Calculated properties

PtPd2Te6 (R-3), (10-11) surface, 11.3 Å film / HISS / calculated energy band gap 0.00 eV
Hf2ZrS4Se2 (P1), Sb substituting for Zr, 1 in 4 / r²SCAN+D3(BJ) / calculated largest Eg near the Fermi energy 0.799 eV / calculated energy of the lowest unoccupied state relative to the highest occupied state 0.000 eV
ordered Cd0.6Hg0.4S0.8Se0.2 (I-4m2), (100) surface, 4.2 Å film / HSE06 / calculated energy band gap 2.29 eV
PdSe6Ta2 (C2/m), S_{Se} (site 2 of 3), 1 in 18 / rVV10 / density of states within about 0.4 eV of the Fermi energy 0.195 states/eV per atom
TiCoPtAl (R3m), Nb substituting for Ti, 1 in 8 / HSE06 (remark: doubtful) / total spin magnetic moment of the cell 0.250 μ_B / largest atomic spin magnetic moment 1.845 μ_B
brownmillerite-type dicalcium aluminate, Ti_{Ca}, 1 in 8 / HSE06 / substitution energy E_sub 1.97 eV
Cu2ZnGeTe4 (I-4), Sn substituting for Zn, 1 in 4 / MACE-MPA-0 (machine-learned potential) / substitution energy E_sub 0.89 eV
CuFrO2 (Cmcm) / r²SCAN+D4 / heat of formation -1.11 eV/atom
ordered SnS1.5Se0.5 (P3m1) / r²SCAN+D3(BJ) / calculated largest Eg near the Fermi energy 1.021 eV / calculated energy of the lowest unoccupied state relative to the highest occupied state 1.021 eV
Ba4OP2 (Cmce), (110) surface, 16.2 Å film / PBEsol / valence band maximum below the vacuum level 2.57 eV
O4Sr2Ta (I4/mmm), (100) surface, 8.0 Å film / MACE-MPA-0 (machine-learned potential) / γ_surf 0.61 J/m²
Ag2CoCu (Pmm2) / optB88-vdW (remark: doubtful: it includes the strain energy of another functional's geometry) / heat of formation 0.32 eV/atom
ditantalum silicide (Ta2Si) (I4/mcm), Cd_{Si}, 1 in 8 / PBEsol / substitution energy E_sub 3.61 eV
Mg2Cd3S3Se2 (Imm2), As substituting for S (site 2 of 3), 1 in 9 / PBEsol / total spin magnetic moment of the cell 1 μ_B / largest atomic spin magnetic moment 0.347 μ_B
NaHCN2 (Pbcm), P_{N} (4-fold site), 6.25% P / PBEsol / a-axis length 3.510 angstrom / length of lattice vector c 6.589 angstrom / mean shortest interatomic distance from the doping site 1.426 angstrom / change in cell volume per atom 4.742 %
AlCaPt (P4/nmm) / AM05 / density of states within about 0.4 eV of the Fermi energy 0.518 states/eV per atom
Zr3N2 (C2/m), Ti substituting for Zr (site 1 of 2), 1 in 21 / r2SCAN / a-axis length 5.569 angstrom / b 9.850 angstrom / length of lattice vector c 3.261 angstrom / average distance from the dopant site to its 4 nearest neighbors 2.216 angstrom / change in cell volume per atom -1.062 %
B2NP (P-4m2) / LDA (remark: doubtful: it includes the strain energy of another functional's geometry) / heat of formation -0.55 eV/atom
Nb2Pt3 (Immm) / vdW-DF3-opt1 / density of states within about 0.2 eV of the Fermi energy 0.607 states/eV per atom
ordered YTe0.5Se0.5 (P63/mmc), (11-20) surface, 10.2 Å film / LDA (remark: doubtful: it includes the strain energy of another functional's geometry) / γ_surf 1.13 J/m²
HfOZr (Cmmm) / MS-B86bl / volume per atom 15.7 A^3/atom
ordered Cd0.5Zn0.5S (Pmn21), (110) surface, 6.8 Å film / r²SCAN+rVV10+SOC (remark: doubtful: it includes the strain energy of another functional's geometry) / γ_surf 0.52 J/m²
AgAu3Sn3 (R-3), (10-11) surface, 12.9 Å film / r²SCAN+SOC (remark: doubtful: it includes the strain energy of another functional's geometry) / γ_surf 0.59 J/m²
Al3B2N5 (Imm2) / PBEsol (remark: doubtful) / electron band mass 0.40 m_0
GaPdU (P-62m) / HSE06 / net magnetization 0.78 μ_B/atom
cobalt (Co) (Fm-3m) / PBEsol / total spin magnetic moment of the cell 44.21 μ_B / largest atomic spin magnetic moment 1.682 μ_B [experimental value: Co (cubic close-packed (fcc), nanocrystalline, Fm-3m): ordered moment 1.8 μB (film, 21.6 nm, for Co, 300 K, SQUID magnetometry)]
BaGeN2 (I-42d) / r2SCAN / calculated energy band gap 2.95 eV
I2Na4O (I4/mmm), (100) surface, 4.6 Å film / HISS (remark: doubtful: it includes the strain energy of another functional's geometry) / γ_surf 0.26 J/m²
Cd3ZnS2Te2 (Pmm2), neutral Te-on-Cd antisite (next to 4 S), 32-atom cell, from the pure elements / r2SCAN / E_f 3.53 eV
FeO6RuSr (P312), (11-20) surface, 5.0 Å film / PBEsol / valence band maximum below the vacuum level 5.55 eV
PbSe2Sn2Te (P21), Bi_{Sn}, 1 in 8 / r2SCAN / a-axis length 6.451 angstrom / b 6.382 angstrom / length of lattice vector c 9.662 angstrom / average distance from the dopant site to its 6 nearest neighbors 3.225 angstrom / change in cell volume per atom 1.185 %
Br3K2Tl (Immm), (001) surface, 13.9 Å film / HSE06 / calculated energy band gap 4.36 eV